AlGaInS3 (space group Cm, #8) / r²SCAN+D3(BJ) / cell volume per atom 23.2 Å³ per atom
Al4NiPt2 (space group R-3m, #166) / PBEsol / cell volume per atom 14.7 Å³ per atom
Sr3Sc2ZrO9 (space group P-3m1) / MACE-MPA-0 (machine-learned potential) / cell volume per atom 14.3 Å³ per atom
ZrMoSi (space group P-62m) / PBEsol / cell volume per atom 16.4 Å³ per atom
VFe2Ge (space group I4/mmm) / PBEsol / cell volume per atom 11.3 Å³ per atom
C2H6Zn (space group P21/c, #14), under 8 GPa pressure / r²SCAN+rVV10 / cell volume per atom 6.8 Å³ per atom
CrAg2 (space group I4/mmm) / HSE06 / cell volume per atom 17.8 Å³ per atom
SnHf2Se6 (space group C2/m, #12) / r²SCAN+rVV10 / cell volume per atom 26.3 Å³ per atom
Ge2Si11C (space group Imm2, #44), under 6 GPa pressure / GFN1-xTB (tight binding) / cell volume per atom 19.3 Å³ per atom
ZnS (zinc monosulfide) (space group Pm-3m, #221) / PBEsol / cell volume per atom 15.4 Å³ per atom [experimental value: ZnS (8-layer polytype, P63mc): volume = 19.71 Å³/atom (diffraction)]
MgGeAs2 (space group I-42d) / r2SCAN / cell volume per atom 24.6 Å³ per atom
VAg3F7 (space group Cm, #8) / PBEsol / cell volume per atom 14.1 Å³ per atom
Co2MnCrZr2 (space group Cmcm, #63), biaxially strained by -3% in the (100) plane / SevenNet-l3i5 (machine-learned potential) / cell volume per atom 13.8 Å³ per atom
Zn7Cu (space group Fmmm), -3% biaxial strain in the (010) plane / r2SCAN / cell volume per atom 13.3 Å³ per atom
Ni5Pt6Co (space group Cmmm, #65) / PBEsol / cell volume per atom 12.9 Å³ per atom
Au9CuAg2 (space group Cmmm) / HSE06 / cell volume per atom 17.1 Å³ per atom
CdZn3Mg4Se8 (space group C2, #5) / PBEsol / cell volume per atom 24.9 Å³ per atom
Ga2TeS (space group P4/mmm) / PET-OMat-S (machine-learned potential) / cell volume per atom 22.6 Å³ per atom
Ga3Co2Mn (space group P4/mmm, #123) / MACE-MPA-0 (machine-learned potential) / cell volume per atom 12.6 Å³ per atom
Cu4Ta3 (space group I4/mmm, #139) / r2SCAN / cell volume per atom 14.4 Å³ per atom
1T-tantalum disulphide / BEEF-vdW / cell volume per atom 21.1 Å³ per atom [experimental value: TaS2 (Fmm2): volume = 35.06 Å³/atom (diffraction)]
TaSiC2 (space group P3m1, #156) / PET-MAD-S 1.6 (machine-learned potential) / cell volume per atom 12.3 Å³ per atom
Cu2ZnSiSe4 (copper zinc silicon selenide) (space group Pmn21, #31), under 1 GPa pressure / MACE-MPA-0 (machine-learned potential) / cell volume per atom 21.6 Å³ per atom
Au5CaSi2 (space group Immm, #71) / HSE06 / cell volume per atom 19.1 Å³ per atom
Ni5RuWNb (space group Pmm2, #25) / PBEsol / cell volume per atom 12.2 Å³ per atom
IrRuSc4 (space group I422, #97), under 4 GPa pressure / HSEsol / cell volume per atom 18.9 Å³ per atom
TaPb2 (space group P6222) / r2SCAN / cell volume per atom 23.0 Å³ per atom
C40 vanadium disilicide (space group P6422, #181) / r2SCAN / cell volume per atom 12.5 Å³ per atom [experimental value: volume = 12.82 Å³/atom (diffraction)]
MgHg5Se5Te (space group Pmm2, #25) / r2SCAN / cell volume per atom 30.2 Å³ per atom
NbTa (space group I41/amd, #141) / PBEsol / cell volume per atom 17.6 Å³ per atom
Hg5SSeTe3 (space group R3m, #160), biaxially strained by +0.8% in the (0001) plane / Stillinger-Weber (force field) / cell volume per atom 30.9 Å³ per atom
HfNbSe2Te2 (space group C2/m), +0.5% biaxial strain in the (100) plane / r²SCAN+rVV10 / cell volume per atom 26.5 Å³ per atom